| Formula | Symmetry | System | Functional | Result | experimental value |
|---|---|---|---|---|---|
| orthorhombic RhAsS | Pca21 | - | GLLB-SC | computed Eg,dir − Eg (GLLB-SC) 0.45 eV | - |
| orthorhombic Mo2CoB2 | Immm | - | r²SCAN | bandwidth of hyperbolic dispersion 0.00 eV; CIELAB chroma C*ab 3; L* value 80; a* (+ red, − green) 0.00; b* color value (+ yellow, − blue) 2; minimum ħω_p over polarizations 3.65 eV | - |
| InS | Pnnm | - | PBE | computed bandgap energy 1.50 eV | band gap 2.07 eV (orthorhombic, 4.2 K) |
| triclinic P2TeO7 | P-1 | - | r2SCAN+rVV10 | magnetic moment per atom 0.00 Bohr magnetons per atom | - |
| tetragonal SbBO4 | I-4 | - | r2SCAN+rVV10 | volume per atom 12.8 Å³ per atom | - |
| tetragonal KNaAl2Te4 | I422 | temperature: 300 | PET-OMAD, anharmonic (SCPH), static frequency at 300 K, on a structure that the potential relaxed and DFT didn't | static frequency of the lowest Γ-point optical phonon at 300 K from SCPH with a machine-learned potential 50 cm-1 | - |
| trigonal Zr2PTe2 | P-3m1 | - | r2SCAN+rVV10 | crystallographic density Dx 6.09 g/cm3; cohesive energy per atom 5.39 eV/atom; total DOS at the Fermi energy 0.326 per eV per atom | - |
| orthorhombic Mg2SnS4 | Cmmm | - | r2SCAN with independent particles and r2SCAN's gap | IPA optical dielectric constant 5.99; polarization anisotropy of the absorption onset 0.05 eV | - |
| tetragonal Li5BaCd | P4/mmm | - | r2SCAN+rVV10 | volume per atom 25.7 Å³ per atom | - |
| tetragonal CsCuCl2 | I-4m2 | - | r2SCAN+rVV10 | crystallographic density Dx 4.30 g/cm3; decomposition energy (negative if stable) 50 meV atom⁻¹; cohesive energy per atom 3.35 eV/atom | - |
| O3-NaScO2 | - | - | rev-vdW-DF2 | volume per atom 11.7 Å³ per atom | volume 11.77 Å³/atom (diffraction) |
| high-temperature tetragonal NbO(PO4) | - | - | r²SCAN | crystallographic density Dx 3.98 g/cm3; cohesive energy per atom 6.12 eV/atom | - |
| cubic ScRh2Al | Fm-3m | - | PBEsol | formation energy per atom -1.09 eV/atom | - |
| orthorhombic Li5Bi6 | Immm | - | r²SCAN | crystallographic density Dx 7.68 g/cm3; decomposition energy (negative if stable) 42 meV atom⁻¹; cohesive energy per atom 2.30 eV/atom; total DOS at the Fermi energy 0.38 per eV per atom | - |
| rhombohedral NaBiS2 | R-3m | - | r²SCAN | magnetic moment per atom 0.00 Bohr magnetons per atom | - |
| orthorhombic Os2O3Cl2 | Pmmm | - | r²SCAN | volume per atom 21.0 Å³ per atom | - |
| orthorhombic Li2MgH4 | Imma | - | r2SCAN+rVV10 | magnetic moment per atom 0.00 Bohr magnetons per atom | - |
| Sc2BeZn3 | R-3m | - | r²SCAN | crystallographic density Dx 5.23 g/cm3; decomposition energy (negative if stable) 64 meV atom⁻¹; cohesive energy per atom 3.01 eV/atom; total DOS at the Fermi energy 0.65 per eV per atom | - |
| orthorhombic CaGeI4 | Pmma | - | HSE06 | computed Eg (direct) 1.60 eV | - |
| CsCl-type LaTl | - | - | r²SCAN | lowest principal value of ρe-ph at 300 K from the r2SCAN functional 55.54 μΩ cm | - |
| needle-like SrHfSe3 | Pnma | - | r2SCAN+rVV10 | wavenumber of the softest optical phonon 36 cm-1; maximum zone-center phonon frequency with LO-TO splitting 242 cm-1 | - |
| hexagonal ScZn3 | P63/mmc | - | r2SCAN+rVV10 | volume per atom 15.9 Å³ per atom | - |
| BeGaAlSe4 | I-4 | - | r²SCAN | magnetic moment per atom 0.00 Bohr magnetons per atom | - |
| Hf2NbP2N | R3m | - | r²SCAN | crystallographic density Dx 9.65 g/cm3; decomposition energy (negative if stable) 66 meV atom⁻¹; cohesive energy per atom 6.54 eV/atom; total DOS at the Fermi energy 0.05 per eV per atom | - |